Computed values

## Fe2Mn4GeSi in P-4m2, #115, biaxial ε∥ = -3.6%, (001) plane
DFT (PBEsol) results
remark: doubtful
lattice parameter along the a axis: 3.804 Å
lattice parameter c: 5.848 Å
D_calc: 8.482 g/cc
average nearest-neighbour interatomic distance: 2.388 Å
distance from manganese to the closest atom in its first coordination shell: 2.377 Å
longest Mn–neighbour distance in the first coordination sphere: 2.993 Å

## Ag3La3Si2Ge in P-62m, #189
HSE06 hybrid DFT results
ΔEf: -0.64 eV per atom

## Fe3ZnCd2 in P4/mmm
DFT-LDA results
V/N: 13.5 Å³/atom

## YInMn2O7 in Imma
BLYP results
total magnetic moment per atom: 0.55 Bohr magnetons per atom

## Ga4B2P5Sb in P3m1, #156
r2SCAN meta-GGA results
density of states within about 0.4 eV of the Fermi energy: 0.108 states/eV per atom

## SnAg6SO8 in I41/amd, #141
r2SCAN meta-GGA results
V/N: 14.5 Å³/atom

## Fe2MoB4 in Immm, #71, +2% biaxial strain in (001), no Poisson relaxation
DFT (PBEsol) results
density of states within about 0.2 eV of the Fermi energy: 0.555 states/eV per atom
spin polarization near the Fermi level: -62.83 %
largest on-site spin moment: 0.737 Bohr magnetons
strain energy Es: 14.59 meV per atom
mean in-plane normal stress in the tension-positive convention: 13.89 GPa

## C6H10Cl4N4Ni in P-1, #2
r²SCAN+D3(BJ) results
V/N: 11.9 Å³/atom

## HfSn3SSe7 in Cm, #8
r2SCAN meta-GGA results
computed lowest direct bandgap: 0.669 eV

## hexagonal La2O2S, biaxial ε∥ = +3%, (0001) plane
r2SCAN meta-GGA results
strain energy Es: 18.19 meV per atom
mean in-plane normal stress in the tension-positive convention: 4.726 GPa

## CuNiCo in I4mm, #107
vdW-DF-cx results
remark: doubtful: it includes the strain energy of another functional's geometry
energy per atom referenced to the P4/nmm structure: 55.57 meV per atom

## ScPS2Se2 in P1
DFT (PBEsol) results
compression modulus: 28 GPa

## Cd2GeO4 in Pbam, #55
r2SCAN meta-GGA results
ΔEf: -1.53 eV per atom

## Cd6Hg2Se5Te3 in P3m1
PET-OMAD-S (machine-learned potential) results
G_VRH: 13.49 GPa
E_Hill: 36.86 GPa
C11: 64.77 GPa
C12: 39.76 GPa
C13: 31.86 GPa
C33: 76.82 GPa

## MnZn3Pt12 in Im-3m
DFT (PBEsol) results
remark: without LO-TO splitting
top zone-centre optical mode: 210 1/cm

## Ni8Ge in I4/mmm, #139
SevenNet-l3i5 (machine-learned potential) results
compression modulus: 197 GPa

## WIn6O12 in R-3, #148
r2SCAN meta-GGA results
V/N: 12.4 Å³/atom
measured: volume 12.19 Å³/atom (diffraction)

## C30H18 in C2/c, at 6 GPa
r²SCAN+D4 results
computed lowest direct bandgap: 0.988 eV

## Ru3Co3Ni in I4mm
r2SCAN meta-GGA results
total magnetic moment per atom: 1.22 Bohr magnetons per atom

## TaNb11 in Cmmm, #65, under 6 GPa pressure
r2SCAN meta-GGA results
V/N: 17.5 Å³/atom

## HfIn2MgO6 in R-3, #148, ε_[1-100] = -1%, uniaxial
DFT (PBEsol) results
strain energy Es: 0.853 meV per atom
tension-positive uniaxial stress: -2.042 GPa

## Y3Cu4Ge4 in Immm
r2SCAN meta-GGA results
compression modulus: 106 GPa

## BiSnAg2Te4 in Imma, #74, Imma configuration, 62% heteroatomic pairs
DFT (PBEsol) results
V/N: 27.7 Å³/atom

## ordered CaAl1.5Ga2.5 in Amm2, #38
BLYP results
density of states within about 0.2 eV of the Fermi energy: 0.231 states/eV per atom